Calculated properties

CuInTe2 (copper indium ditelluride) [I-42d, No. 122]; GW (G₀W₀@r²SCAN); calculated widest gap near the Fermi level: 0.532 eV; calculated gap between filled and empty levels: 0.532 eV; vs expt.: band gap 1.0 eV
Ba2Ag2Se3 [P-1, No. 2]; optB88-vdW; calculated widest gap near the Fermi level: 1.138 eV; calculated gap between filled and empty levels: 1.138 eV
RbCaH3 (rubidium calcium hydride) [Pm-3m, No. 221]; DSH; calculated widest gap near the Fermi level: 6.214 eV; calculated gap between filled and empty levels: 6.214 eV
Zn6SSe5 [Pmm2], Fe substituting for Zn (site 3 of 4), 1 in 24; HISS; calculated widest gap near the Fermi level: 2.873 eV; calculated gap between filled and empty levels: 2.873 eV; net spin moment of the cell: 4 μB; largest spin moment on one atom: 3.631 μB
ZnSi3O7 [Cc, No. 9]; DD-r²SCANH; calculated widest gap near the Fermi level: 8.378 eV; calculated gap between filled and empty levels: 8.378 eV
AlBP2 [Pmn21, No. 31], In substitutional on Al (InAl), site fraction 1/8; HSE06; calculated widest gap near the Fermi level: 1.092 eV; calculated gap between filled and empty levels: 1.092 eV
rubidium palladium hydride (Rb2PdH4) [I4/mmm, tetragonal], K dopant on a Rb site, substituted fraction x = 1/8; HSE06; calculated widest gap near the Fermi level: 3.841 eV; calculated gap between filled and empty levels: 3.841 eV
RbLaTl2I6 [R3, No. 146], In substitutional on Tl (InTl) (site 1 of 2), site fraction 1/6; HSE06; calculated widest gap near the Fermi level: 3.627 eV; calculated gap between filled and empty levels: 3.627 eV